Pb2SeTe (I41/amd), (100) surface, 6.3 Å film
functional: DFT (r2SCAN)
IP: 4.61 eV

InGaS$_{3}$ (P6$_{1}$, No. 169), Nb substitutional on In (Nb$_{In}$), sublattice concentration 1/6
functional: hybrid DFT (HSE06)
calculated largest energy gap near the Fermi level: 1.516 eV
calculated energy gap between occupied and unoccupied states: 1.516 eV
net μ$_{spin}$ per cell: 2 μ_B
maximum atom-resolved spin moment: 1.276 μ_B
measured: undoped InGaS3 (P61): band gap 2.73 eV (imaging spectroscopic ellipsometry)